Calculations on Ge2 Ni1 Pd2 Ru1 (space group P-4m2) (+1% biaxial strain in the (001) plane) with DFT (PBEsol) yield a strain normal to the (001) plane of -1.076 %.
Calculations on As2 Ca1 Fe1 Mn1 (space group I-4m2) with LAK yield a density of states within about 0.2 eV of the Fermi level of 0.482 states/eV per atom, a spin polarisation near the Fermi level of -1.74 % and a largest spin moment on one atom of 3.304 μB.
With revPBE, we obtain for Ag1 Ca2 Sn1 (space group Amm2) (+2.4% biaxial strain in the (100) plane) a volume of 30.3 Å³/atom.
With DFT (PBEsol), we obtain for Ba2 Fe1 O6 Ta1 (space group P4/mmm) (at 9 GPa) a calculated band gap of 0.00 eV.
Calculations on Mg1 O6 Sr1 Ti2 (space group I4mm) with PBEsol+U yield a calculated band gap of 2.93 eV.
Calculations on a sheet of Al1 Br3 (on the lattice of IrBr3) with DFT (PBEsol) (remark: without LO-TO splitting) yield a top optical phonon of 406 cm-1.
With r2SCAN meta-GGA, we obtain for AuCo4In3 (space group P-6m2) (at 5 GPa) a density of states within about 0.2 eV of the Fermi level of 0.871 states/eV per atom, a spin polarisation near the Fermi level of -65.79 % and a largest spin moment on one atom of 2.103 μB.
Calculations on As1 Ga1 N1 Sb1 (space group Pmm2) with DFT (PBE) yield an energy of formation of 0.24 eV/atom.
With PBE+U, we obtain for Bi2 Ga2 O9 V2 (space group Pbam) a largest spin moment on one atom of 1.860 μB.
With PBE+U, we obtain for Co1 F5 Hg1 (space group P21/c) an energy of formation of -1.98 eV/atom.
Calculations on Mn1 Pt1 Te2 (space group Imm2) (+3.6% biaxial strain in the (001) plane, other dimensions held) with DFT (PBEsol) yield a net moment of 0.95 μB/atom.
With PET-MAD-S 1.6 (machine-learned potential), we obtain for α-NaS (space group P-62m) a volume of 22.3 Å³/atom. In experiments on NaS (R-3m), the volume is 26.23 Å³/atom (diffraction).
Calculations on a sheet of Se1 Sn1 Te1 with HSE06 hybrid DFT (remark: doubtful: this k-mesh is coarse for a metal) yield a work function of 5.27 eV.
With DFT (PBE), we obtain for K1 La1 O6 Zr2 (space group Pmma) (-1.5% biaxial strain in the (001) plane) (remark: doubtful) a mean electron mass of 0.74 m_e.
With DFT (PBE), we obtain for HfZrSi2 (space group P4/mmm) a volume of 19.4 Å³/atom.
Calculations on a sheet of Nb1 Te2 with DFT (PBE) yield a mean distance to the nearest neighbour of 2.814 Å, a height between the outermost atoms of 3.715 Å, a lattice constant a of 3.661 Å and a mean distance from the Nb site to its 6 nearest neighbours of 2.814 Å.
Calculations on H6 In1 O6 Y1 (space group P-6) with HSE06 hybrid DFT yield a calculated band gap of 4.78 eV.
With DFT (PBE), we obtain for ordered Hf0.5Ti0.5O2 (space group P-421m) a calculated smallest direct gap of 2.409 eV.
With DFT (PBE), we obtain for C1 Si1 Sn1 Ti1 (space group P3m1) a density of 4.772 g/cm³, a mean distance to the nearest neighbour of 2.105 Å, a lattice constant a of 3.314 Å, a lattice constant c of 7.562 Å and a mean distance from the Ti site to its 4 nearest neighbours of 2.731 Å.
With DFT (PBEsol), we obtain for La1 Na1 O6 Ru2 (space group Amm2) a density of states within about 0.2 eV of the Fermi level of 0.605 states/eV per atom, a spin polarisation near the Fermi level of -6.03 % and a largest spin moment on one atom of 0.342 μB.
With DFT-LDA, we obtain for TaTiN2 (space group P-6) (+1.5% biaxial strain in the (0001) plane) a density of states within about 0.4 eV of the Fermi level of 0.373 states/eV per atom.
Calculations on cubic SrF2 (space group Fm-3m) with GW (G0W0 from PBEsol) yield a calculated smallest direct gap of 10.37 eV.
With SevenNet-0+D3(BJ) (machine-learned potential), we obtain for Ti2N2O (space group Cmc21) (-1% biaxial strain in the (100) plane) a volume of 15.1 Å³/atom.
Calculations on Ba1 F2 (space group Fm-3m) (on the lattice of SrF2) with GW (G0W0 from PBE) yield a calculated band gap of 10.28 eV. Measurements on unstrained Ba1 F2 (fluorite, Fm-3m) find a band gap of 10.59 eV (low temperature).
With SevenNet-l3i5 (machine-learned potential), we obtain for Cd2 P2 Sr1 (space group P-3m1) a lowest optical phonon at the zone centre (negative if imaginary) of 72.80 cm⁻¹.
Calculations on Mg3ZrHf2O9 (space group P4/mmm) with HSE06 hybrid DFT yield a calculated smallest direct gap of 2.534 eV.
With PBE0, we obtain for Cd1 F6 Sn1 (space group R-3) (+4.5% biaxial strain in the (0001) plane) a calculated band gap of 6.64 eV.
Calculations on Fe2Co3Pt3 (space group P4mm) with PET-OMat-S (machine-learned potential) yield a shear modulus (Hill average) of 88.54 GPa, a Young's modulus (Hill average) of 220.2 GPa, an elastic constant C11 of 215.1 GPa, an elastic constant C12 of 101.1 GPa, an elastic constant C13 of 110.5 GPa and an elastic constant C33 of 213.7 GPa.
Calculations on a sheet of Sb2 Se3 with DFT (PBE) yield a lattice constant a of 4.037 Å, a lattice constant b of 10.47 Å, a mean distance to the nearest neighbour of 2.699 Å and a height between the outermost atoms of 5.885 Å.
Calculations on Hg1 Na2 O2 (space group I4/mmm) with DFT-LDA yield a volume of 14.1 Å³/atom. Experimentally, it has a volume of 15.58 Å³/atom (diffraction).
Calculations on ordered GaAs0.75P0.25 (space group Pmm2) with DFT (PBEsol) yield a density of 5.044 g/cm³, a mean distance to the nearest neighbour of 2.405 Å, a lattice constant a of 3.963 Å, a lattice constant b of 7.927 Å, a lattice constant c of 5.603 Å and a mean distance from the P site to its 4 nearest neighbours of 2.375 Å.
With optB88-vdW, we obtain for Co1 Mo1 O6 Sr2 (space group Fm-3m) (at 2 GPa) a net moment of 0.10 μB/atom.